DFT results

With r²SCAN+rVV10, we obtain for Mg₇InBi₆ (R3) a calculated band gap of 0.00 eV.
Calculations on FrLiZnS₂ (I4̄m2) with DFT (r2SCAN) yield a calculated band gap of 2.91 eV.
With r²SCAN+rVV10, we obtain for C₁₈H₁₆N₂O₂ (Pnc2) a calculated band gap of 3.68 eV.
Calculations on super-tetragonal BiFeO₃ with GW (G0W0@r²SCAN) yield a calculated band gap of 2.44 eV.
With hybrid DFT (HSE06), we obtain for Li₃CeSc₂Te₆ (C2/m) a calculated band gap of 1.47 eV.
Calculations on CrHfSnO6 (P-31c) with hybrid DFT (HSE06) yield a calculated band gap of 2.00 eV.
With hybrid DFT (HSE06), we obtain for CsZnInAs₂ (C2/m) a calculated band gap of 1.15 eV.
Calculations on Y₂Ir₂Sn (C2/c) with DFT (r2SCAN) yield a calculated band gap of 0.00 eV.
With hybrid DFT (HSE06), we obtain for SrZr(PO₄)₂ (C2/m) a calculated band gap of 5.91 eV.
Calculations on Sn₂P₂S₆ (R3̄) with GW (G0W0@r²SCAN) yield a calculated band gap of 2.39 eV.
Calculations on LaCuTe₂ (P2₁/c) with hybrid DFT (HSE06) yield a calculated band gap of 1.21 eV.
Calculations on CeCr₃(BO₃)₄ (R32) with hybrid DFT (HSE06) yield a calculated band gap of 3.54 eV.
With DFT (r2SCAN), we obtain for Y₃Pt₂Sn₃ (Cmcm) a calculated band gap of 0.00 eV.
Calculations on V₃O₄F₂ (C2/m) with hybrid DFT (HSE06) yield a calculated band gap of 1.86 eV.
Calculations on BiGa₂AlS₆ (C2/c) with hybrid DFT (HSE06) yield a calculated band gap of 2.36 eV.
With hybrid DFT (HSE06), we obtain for RePCl₉ (P1̄) a calculated band gap of 2.77 eV.
With hybrid DFT (HSE06), we obtain for MgSiF₆ (P3̄1c) a calculated band gap of 10.33 eV.
Calculations on Sr₂CeMnO₆ (P2₁/c) with hybrid DFT (HSE06) yield a calculated band gap of 3.77 eV.
With r²SCAN+rVV10, we obtain for Cm₂Br₃ (C2/m) a calculated band gap of 0.78 eV.
Calculations on CuScTe₂ (P2/m) with hybrid DFT (HSE06) yield a calculated band gap of 0.44 eV.
Calculations on CsHg₃Br₇ (C2/m) with hybrid DFT (HSE06) yield a calculated band gap of 2.74 eV.
With hybrid DFT (HSE06), we obtain for Ba₂NdNbO₆ (Fm3̄m) (remark: 4f levels left out) a calculated band gap of 4.45 eV. Measurements on Ba2NdNbO6 (C2/m) find a band gap of 3.9 eV (nanostructure, UV-visible absorption).
With r²SCAN+rVV10, we obtain for CsInGa₂Cl₈ (P3̄) a calculated band gap of 3.84 eV.
Calculations on Na₃NdTb₂Se₆ (C2/m) with r²SCAN+rVV10 (remark: 4f levels left out) yield a calculated band gap of 2.12 eV.
With DFT (r2SCAN), we obtain for CrPd₉Ga₂ (P4/mmm) a calculated band gap of 0.00 eV.
Calculations on C₁₂H₁₁N₃O₃ (P1̄) with hybrid DFT (HSE06) yield a calculated band gap of 3.50 eV.
Calculations on Fe₂(HPO₃)F₂ (Pnma) with r²SCAN+U yield a calculated band gap of 3.38 eV.
With hybrid DFT (HSE06), we obtain for FrInO (Cmce) a calculated band gap of 0.00 eV.
With DFT (r2SCAN), we obtain for Y₁₁Mg₉Pd₄ (Cmmm) a calculated band gap of 0.00 eV.
With DFT (r2SCAN), we obtain for alpha-Cu₇PSe₆ a calculated band gap of 0.23 eV.
Calculations on LaCoGa (C2/m) with DFT (r2SCAN) yield a calculated band gap of 0.00 eV.
Calculations on C₃H₆N₁₄O₂ (P1̄) with hybrid DFT (HSE06) yield a calculated band gap of 4.59 eV.